DFT results

| Formula | Symmetry | Case | Method | Result | expt. |
|---|---|---|---|---|---|
| Rb₂TeBr₄I₂ | C2/m, No. 12 | - | HSE06 | calculated bandgap 2.25 eV | - |
| ZnAuNiY | R3m, No. 160 | - | MS-PBEl | volume 18.4 A^3/atom | - |
| FeS | P4/nmm, No. 129 | - | vdW-DF-cx | volume 15.5 A^3/atom | volume 16.98 Å³/atom (diffraction) |
| Nb₂MnO₆ | C2/m, No. 12 | - | HSE06+BSE | index of refraction at 589 nm (excitons included) 2.177 | - |
| Li₂KCsTe₂ | P3̄m1, No. 164 | - | TM | electron effective mass m* 0.29 m_e | - |
| Al2CO | P-4m2 | - | r²SCAN | calculated minimum direct band gap 1.769 eV | - |
| WTaMoRu | P4mm | on the lattice of TiTaMoRu | r²SCAN | ab-plane electron-phonon resistivity at 300 K 38.12 μΩ cm; ρ_ph(300 K) along c 53.33 μΩ cm; EPC constant λ 0.615; electron mean free path at 300 K 4.684 nm | - |
| PdP2 | C2/c | on the lattice of NiP2 | HSEsol | calculated bandgap 0.92 eV | unstrained PdP2 (C2/c): band gap 0.65 eV |
| ScLaSe₂ | R3̄m, No. 166 | - | HSE06 | mean density of states in a window of roughly ±0.2 eV centred on E_F 0.412 states/eV per atom; Fermi-surface average of v_F 6.688 10⁵ m/s | - |
| ZrCu₂As₂ | P3̄m1, No. 164 | - | HSE06 | calculated bandgap 0.00 eV | - |
| YZr2Pt3 | P4/mmm | - | vdW-DF2 | mean density of states in a window of roughly ±0.4 eV centred on E_F 0.982 states/eV per atom | - |
| KICl2 | P63/mmc | - | r²SCAN+SOC | volume 41.7 A^3/atom | KICl2 (P21/c): volume 33.47 Å³/atom (diffraction) |
| ZrTiZn4 | F-43m | - | HSE06 | mean density of states in a window of roughly ±0.2 eV centred on E_F 0.281 states/eV per atom; spin polarisation of the electronic states near the Fermi level 1.10 %; largest local magnetic moment (spin contribution) 1.630 μB | - |
| AuLa₂ | P3̄m1, No. 164 | - | HSE06 | ΔE_f -0.37 eV atom⁻¹ | - |
| AuSrGe₃ | I4mm, No. 107 | - | PET-OMAD-S (machine-learned potential) | volume 21.2 A^3/atom | - |
| Hf₄CN₂ | I4̄m2, No. 119 | - | rev-vdW-DF2 | volume 13.5 A^3/atom | - |